First-principles data

With SevenNet-0 (machine-learned potential), we obtain for ScBN2(001) [C2/m] (9.8 Å film) a surface energy of 0.74 J/m².
Calculations on La3LuO6(010) [Cm] (5.8 Å film) with r²SCAN (remark: doubtful: the cell's symmetry or starting geometry may have kept it from a lower structure) yield a calculated band gap of 2.98 eV.
With r²SCAN, we obtain for a (10-10)-cut slab of GaN (about 14 Å thick) an electron affinity of 3.87 eV.
Calculations on the (110) surface of OsRuAs4 [P2/m] (8.0 Å film) with PBEsol yield a work function of 4.93 eV.
Calculations on Pt2Ni3(001) [C2/m] (12.4 Å film) with PBEsol yield a surface energy of 2.48 J/m².
Calculations on TaAl(11-20) [R-3m] (7.3 Å film) with PBE yield a mean distance to the nearest neighbour of 2.786 Å, a distance between the film's outermost nuclei of 5.689 Å and a shortest distance between two atoms of 2.719 Å.
With PBEsol, we obtain for Sc3InN4(010) [C2/m] (8.0 Å film) a surface energy of 2.60 J/m².
With LDA, we obtain for Cr3Co3Ir2 [P-6m2] a lattice constant a of 5.067 Å and a lattice constant c of 4.012 Å.
Experiment gives CdSbS2Br (C2/m) a = 12.938 Å (293.15 K, X-ray diffraction, on the paper's own axes). With r²SCAN, we obtain for CdSbS2Br [C2/m] a lattice constant a of 13.07 Å, a lattice constant b of 3.942 Å, a lattice constant c of 9.818 Å and a β of the conventional cell of 91.62 °.
Calculations on Hg3Cd2SeTe4 [Cm] with PET-OMat-S (machine-learned potential) yield a volume of 35.4 Å³ per atom.
Calculations on BaSrZrSnO6 [I-4] with r²SCAN yield a density of 6.255 g/cm³, a mean distance to the nearest neighbour of 2.203 Å, a lattice constant a of 5.821 Å, a lattice constant c of 8.318 Å, a mean distance from Sr to its 8 nearest neighbours of 2.795 Å and a mean distance from Ba to its 8 nearest neighbours of 2.847 Å.
Calculations on stishovite (SiO2) with MACE-MPA-0 (machine-learned potential) yield a highest zone-centre vibration of the computed cell of 923.6 cm⁻¹.
With PBE, we obtain for a Sn-for-Al substitution (next to 1 As and 3 P) in Al4P3As [Amm2] (1 in 16) (remark: doubtful: it includes the strain energy of another functional's geometry) a substitution energy of 2.01 eV.
Calculations on a nanosheet of Sn2GeSe6 [P-31m] (2 layers) with PBE+D3(BJ) yield a cleavage energy of 0.36 J/m².
Calculations on MoSeTe [R3m] with PBE+D3(BJ) (remark: without LO-TO splitting) yield a top optical phonon of 318 cm⁻¹.
Measurements on Si (Fd-3m) find a surface energy of 1.24 J/m² (single crystal, solid-vapour). Calculations on Si-II(001) (4.6 Å film) with SCC-DFTB (tight binding) (remark: doubtful) yield a surface energy of 0.79 J/m².